formula  space group  system  functional  remark  result  measured
hcp Ag  P63/mmc  -  SCAN  -  mean density of states in a window of roughly ±0.2 eV centred on E<sub>F</sub> 0.272 states/eV per atom  -
rhombohedral Mg<sub>2</sub>TiGeSe<sub>6</sub>  R3  -  TPSS  doubtful  mean density of states in a window of roughly ±0.2 eV centred on E<sub>F</sub> 0.072 states/eV per atom  -
tetragonal Li<sub>2</sub>Mg<sub>3</sub>As<sub>2</sub>Te  P4/mmm  on the lattice of Li2Mg3As2Se  r2SCAN+D3(BJ)  -  mean density of states in a window of roughly ±0.2 eV centred on E<sub>F</sub> 0.244 states/eV per atom  -
ThCr2Si2-type LaCo2P2  I4/mmm  -  GGA-PBEsol  -  mean density of states in a window of roughly ±0.2 eV centred on E<sub>F</sub> 0.741 states/eV per atom; spin polarization near the Fermi level 35.78 %; largest single-site spin moment (m<sub>max</sub>) 0.389 μ_B  ordered moment = 0.4 μB (tetragonal, for Co)
cubic NdFeO<sub>3</sub>  Pm-3m  at 20 GPa  r²SCAN  not the ground state  mean density of states in a window of roughly ±0.2 eV centred on E<sub>F</sub> 1.368 states/eV per atom; spin polarization near the Fermi level 66.46 %; largest single-site spin moment (m<sub>max</sub>) 2.939 μ_B  NdFeO3 (Pnma) at ambient pressure: ordered moment = 4.57 μB (for Fe, 43 K, neutron powder diffraction)
TiSi  Fm-3m  -  r²SCAN  -  mean density of states in a window of roughly ±0.2 eV centred on E<sub>F</sub> 0.242 states/eV per atom; Fermi-surface average of v<sub>F</sub> 3.707 10⁵ m/s  -
orthorhombic Hf<sub>2</sub>Nb<sub>3</sub>  Fmmm  -  GGA-PBE  -  mean density of states in a window of roughly ±0.2 eV centred on E<sub>F</sub> 1.591 states/eV per atom  -
tetragonal CeZnCuO<sub>4</sub>  I4mm  on the lattice of CeCdCuO4  LDA+U  -  mean density of states in a window of roughly ±0.2 eV centred on E<sub>F</sub> 0.171 states/eV per atom  -
Sc2AlBi3  P-6m2, hexagonal  -  BLYP  -  mean density of states in a window of roughly ±0.2 eV centred on E<sub>F</sub> 0.380 states/eV per atom  -
fcc Zr  -  -  LAK  -  mean density of states in a window of roughly ±0.2 eV centred on E<sub>F</sub> 1.474 states/eV per atom; Fermi-surface average of v<sub>F</sub> 4.461 10⁵ m/s  -
PbCaFeBiO6  F-43m  on the lattice of PbCaFeNbO6  GGA-PBE  -  mean density of states in a window of roughly ±0.2 eV centred on E<sub>F</sub> 0.366 states/eV per atom; spin polarization near the Fermi level -80.46 %; largest single-site spin moment (m<sub>max</sub>) 2.365 μ_B  -
Pd  Fm-3m  -  GGA-PBE  -  mean density of states in a window of roughly ±0.2 eV centred on E<sub>F</sub> 2.239 states/eV per atom; Fermi-surface average of v<sub>F</sub> 2.799 10⁵ m/s; Voigt–Reuss–Hill shear modulus 46.64 GPa; E<sub>VRH</sub> 128.2 GPa; elastic stiffness coefficient c<sub>11</sub> 203.3 GPa; elastic stiffness coefficient c<sub>12</sub> 153.2 GPa  shear modulus = 43 GPa (polycrystal), Young's modulus = 121 GPa (isotropic mean value), C11 = 227.1 GPa (fcc, 298 K), C12 = 171 GPa (fcc, single crystal)
rhombohedral CdSnSbBi  R3m  +1.5% biaxial strain in the (0001) plane  GGA-PBEsol  -  mean density of states in a window of roughly ±0.2 eV centred on E<sub>F</sub> 0.181 states/eV per atom; energy difference ΔE with respect to the unstrained lattice 3.884 meV/atom; average in-plane stress (tensile positive) 1.208 GPa  -
monoclinic HfTaSe<sub>4</sub>  P2/m  -2.4% biaxial strain in the (100) plane  PBE+D3(BJ)  -  mean density of states in a window of roughly ±0.2 eV centred on E<sub>F</sub> 0.355 states/eV per atom; energy difference ΔE with respect to the unstrained lattice 12.80 meV/atom; average in-plane stress (tensile positive) -3.908 GPa  -
hexagonal Ti<sub>2</sub>Sn  P6<sub>3</sub>/mmc  at 5 GPa  GGA-PBE  doubtful  mean density of states in a window of roughly ±0.2 eV centred on E<sub>F</sub> 0.540 states/eV per atom  -
Pt2Pd2GeSi3  Pm  -0.8% biaxial strain in the (001) plane  rev-vdW-DF2  -  mean density of states in a window of roughly ±0.2 eV centred on E<sub>F</sub> 0.279 states/eV per atom  -